DFT results

crystal  space group  case  theory  remark  result  experiment
hexagonal InFeO3  P63/mmc  -  PBE  -  atomic volume 12.2 Å^3/atom  volume 11.67 Å³/atom (296 K, diffraction)
tetragonal YNbO4  P4/nbm, no. 125  -  PBEsol  -  theoretical density 5.704 g cm⁻³; average nearest-neighbor distance 1.959 Å; unit-cell edge length a 5.318 Å; c-axis lattice parameter 5.059 Å; ⟨dNN⟩ (Y site, 4-fold coordination) 2.333 Å  YNbO4 (β-fergusonite, C2/c): density 5.57 g/cm³ (calculated from cell)
orthorhombic In2Ga2AlN5  C222_1, no. 20  -  PET-OMAD-S (machine-learned potential)  -  VRH shear modulus G 74.53 GPa; VRH-averaged elastic modulus E 193.7 GPa; Γ-point frequency of the computational cell's topmost phonon branch 699.1 1/cm; total-energy difference E − E(ordered Imm2) -1.175 meV atom⁻¹; isotropic Poisson ratio (VRH) 0.299; Vickers hardness (empirical model) 11.26 GPa  -
monoclinic HfZrSn2O8  C2/m, no. 12  -  PBE  -  hole conductivity effective mass (directional harmonic mean) 1.775 mₑ  -
tetragonal Sr2TiZrO6  I4/m, no. 87  -  PBE  doubtful: it includes the strain energy of another functional's geometry  ΔEf -3.19 eV atom⁻¹  -
MnTe  P63/mmc  -  r2SCAN  -  magnetization M 1.62 μ_B/atom  -
IrTe2  P-3m1  -  WC  -  atomic volume 24.1 Å^3/atom  IrTe2 (C2): volume 23.77 Å³/atom (100 K, diffraction)
body-centered cubic Au  -  -  EAM (force field)  -  elastic stiffness constant C11 148.7 GPa; elastic stiffness constant C12 156.7 GPa; elastic stiffness constant C44 53.33 GPa  -
PtNi3Ge2Si2  Pm  +1.5% biaxial strain in the (100) plane  PET-OMat-S (machine-learned potential)  -  atomic volume 13.9 Å^3/atom  -
InSc2BN4  Cm  -  PBE  -  electron effective mass m* 0.30 mₑ  -
TaTi3Si2Ge2  Pmmm  -  BLYP  -  ΔEf -0.21 eV atom⁻¹  -
orthorhombic PdMoS4  Imma, no. 74  -  PBEsol  -  ΔEf -0.36 eV atom⁻¹  -
monoclinic GaAlBN3  Cm, no. 8  pressure: 4 GPa  r2SCAN  -  calculated smallest valence-to-conduction band gap at the same k-point 2.955 eV  -
HfSnS4  -  free-standing 2D crystal, +3% uniaxial strain along the shortest lattice vector  PBEsol  -  electron affinity χ 6.23 eV  -
Mo3S5Te  -  free-standing 2D crystal, +0.5% in-plane biaxial strain  PBE  -  hole conductivity effective mass (directional harmonic mean) 3.763 mₑ; E_strain 0.519 meV atom⁻¹; mean in-plane stress (σxx + σyy)/2 (negative in compression) 0.727 N/m  -
orthorhombic TiNbCu2  Pmm2, no. 25  constrained to the TiVCu2 lattice  LDA  -  electronic density of states near the Fermi level (within about 0.2 eV) 0.661 states/eV per atom; average Fermi velocity 4.266 10⁵ m/s  -